Calculated properties

| Formula | Symmetry | System | Functional | Calculated direct gap Eg,dir [eV] | experiment |
|---|---|---|---|---|---|
| BN | #42 | isolated sheet, 4-layer stack | DFT-r2SCAN | 4.657 | BN (hexagonal layered, P63/mmc): smallest direct gap 6.36 eV (film, 300 K, photocurrent excitation spectroscopy) |
| pyrite-type CdS2 | - | (001)-oriented surface, film thickness 15.7 Å | HSE06@PBE | 2.424 | - |
| In2AlSb3 | I-4m2 | (100) surface, 4.6 Å film | DFT-PBE | 1.049 | - |
| In2GaP2As | Imm2 | (010) surface, 18.4 Å film | HSE06@PBE | 1.402 | - |
| α-PtO2 | P-3m1 | - | DFT-r2SCAN | 2.194 | - |
| gamma-AlH3 | - | (001)-oriented surface, film thickness 8.6 Å | HSE06@PBE | 3.448 | bulk AlH3 (R-3c): optical gap 3.72 eV (powder, UV-vis diffuse reflectance absorption edge) |
| zinc-blende NSc | - | (110)-oriented surface, film thickness 5.1 Å | DFT-HSE06 | 2.356 | bulk NSc (rock-salt, Fm-3m): smallest direct gap 2.1 eV |
| BeO2Zn | #156 | (11-20)-oriented surface, film thickness 8.9 Å | rSCAN | 2.875 | - |
| K5Cl4Br | R-3m | (11-20) surface, 9.1 Å film | DFT-PBEsol | 3.998 | - |
| Al2As3Ga | #44 | (010)-oriented surface, film thickness 12.1 Å | HSE06@PBE | 2.255 | - |
| GeSb4Se8Sn | #12 | isolated sheet, number of layers: 1 | DFT-HSE06 | 1.073 | - |
| CdZnO2 | P3m1 | (11-20) surface, 10.1 Å film | DFT (LDA) | 0.627 | - |